[r²SCAN] tetragonal MnPtBe₂ (P4/mmm, tetragonal): energy of formation = -0.43 eV/atom
[r²SCAN+rVV10] orthorhombic AlSbO₃ (Pcca, orthorhombic): energy of formation = -2.33 eV/atom
[r²SCAN] cubic CmB₁₂ (Fm3̄m, cubic): volume = 8.2 Å³/atom
[r²SCAN+rVV10] orthorhombic Cs₂Se₅ (P2₁2₁2₁, orthorhombic), nonmagnetic calculation: energy of formation = -0.72 eV/atom
[r²SCAN+U] monoclinic MgCoO(AsO₄) (C2/c, monoclinic): largest atomic moment = 2.95 μB, magnetisation = 0.00 T, lead of parallel spins over the best other order = -134.4 meV per magnetic atom
[HSE06] monoclinic Ba₃Si₂O₇ (C2/m, monoclinic): calculated band gap = 5.98 eV
[r²SCAN+rVV10] monoclinic Li₂PdSb₂ (P2₁/c, monoclinic): shear modulus = 23 GPa, Young's modulus = 60 GPa
[r²SCAN+rVV10] rhombohedral TlCdSbTe₃ (R3m, rhombohedral): volume = 34.2 Å³/atom
[r²SCAN+rVV10] CsIO3 (R3m): energy of formation = -1.09 eV/atom; vs experimental value: CsIO3 (phase not stated): formation enthalpy -526.3 kJ/mol (298 K)
[PBE] orthorhombic LiEuSb (Pnma, orthorhombic): calculated band gap = 0.00 eV
[PBE] B2 ErMg (remark: 4f moments left out): net moment = 0.00 μB/atom
[HSEsol] Cs2CuAuBr6 (I4/mmm): calculated least direct gap = 0.42 eV, density = 5.30 g/cm³, energy above competing phases = 44 meV/atom
[r²SCAN+rVV10] Cs2BaBr4 (I-42d), gap: HSE06, wavelength: 589, thickness: 500: calculated Kane energy of the transition across the least direct gap = 2.28 eV
[r²SCAN] orthorhombic AgTaS₃ (Pnma, orthorhombic): volume = 23.5 Å³/atom; vs experimental value: AgTaS3 (Cmc21): volume 18.39 Å³/atom (diffraction)
[HSE06] orthorhombic MgBeO₂ (Cmc2₁, orthorhombic): energy of formation = -2.71 eV/atom
[r²SCANh] Tl3SbS3 (R3m): net moment = 0.00 μB/atom
[PBE] hexagonal Sc₂Ir₃Sn₃ (P6₃/mcm, hexagonal): net moment = 0.00 μB/atom
[HSE06] Ca2MgP2 (Ibam): calculated least direct gap = 2.10 eV
[r²SCAN] hexagonal LaThOF₅ (P6̄m2, hexagonal): calculated least direct gap = 4.71 eV
[HSE06] cuprite-type argentous oxide: volume = 18.3 Å³/atom; vs experimental value: volume 17.50 Å³/atom (diffraction)
[r²SCAN+rVV10] molysite (iron trichloride): largest atomic moment = 3.96 μB, magnetisation = 0.00 T, lead of parallel spins over the best other order = -8 meV per magnetic atom; vs experimental value: ordered moment 4.3 μB (for Fe, 4.2 K, neutron diffraction)
[r²SCAN] MgRuGa2 (Fm-3m), no spin: density = 7.43 g/cm³, cohesive energy = 3.57 eV/atom, states at Fermi level = 0.55 per eV per atom
[r²SCAN+U] trigonal NiRuCl₆ (P312, trigonal): calculated band gap = 0.17 eV
[r²SCAN+rVV10] MgB2O4 (P-1): bulk modulus = 77 GPa